Simulation summary

| formula | space group | functional | phonon-limited resistivity at 300 K [μΩ cm] | observed |
|---|---|---|---|---|
| ZrGe | Pnma | r2SCAN | 27.0 | resistivity 61.8 μΩ cm (298 K) |
| SrAu2Al2 | P4/nmm | PBEsol with spin–orbit coupling | 30.0 | - |
| Y2RhIrAl | Imm2 | PBEsol with spin–orbit coupling | 48.0 | - |
| Co4Ge6Mn | I-42m | PBEsol | 54.0 | - |
| Ni2Pd | Immm | PBEsol | 2.3 | - |
| In5RhZr | P4/mmm | r2SCAN | 20.0 | - |
| Cu4EuP3 | P4/mmm | PBEsol | 16.0 | - |
| antiperovskite InLu3N | - | r2SCAN | 23.0 | - |
| Sb3SiZr5 | P6_3/mcm | r2SCAN | 56.0 | - |
| HfGe2 | Cmcm | r2SCAN | 26.0 | resistivity 170 μΩ cm (polycrystal, 293 K, four-probe) |
| NaCl-type AsPa | - | PBEsol with spin–orbit coupling | 14.0 | - |
| Au2SnTm2 | P4_2/mnm | r2SCAN | 39.0 | - |